Computed values

formula; symmetry; system; method; calculated energy gap [eV]; expt.
tetragonal Zn₃MgO₄; I4̄2m; biaxial ε_∥ = +1.2%, (001) plane; PBE+U; 1.81; Mg0.25Zn0.75O (alloy, wurtzite, P63mc): band gap 3.8 eV (film, 300 K, optical absorption)
Pd3Bi2AlI2; I-4m2; at 4.5 GPa; PBE+D3(BJ); 0.00; -
InAlAsSb; P3m1; -; HSEsol; 0.65; -
orthorhombic VTiZr₂Si₄; Pmm2; 6 GPa; DFT (r2SCAN); 0.00; -
InGaO3; R-3; +1.2% biaxial strain in the (0001) plane; DFT (PBE); 1.30; unstrained InGaO3 (β-Ga2O3 type, C2/m): band gap 3.3 eV (approximate)
tetragonal Al₂AsSb; P4̄m2; -; GW (G₀W₀@PBE); 1.21; -
fcc Ca; -; uniaxial [001] strain of -3%; DFT (PBEsol); 0.00; unstrained Ca (Fm-3m): band gap 0 eV (a metal, no gap)
rhombohedral SnSi₄C₃Ge₂; R3m; 8 GPa; PBE+SOC; 0.00; -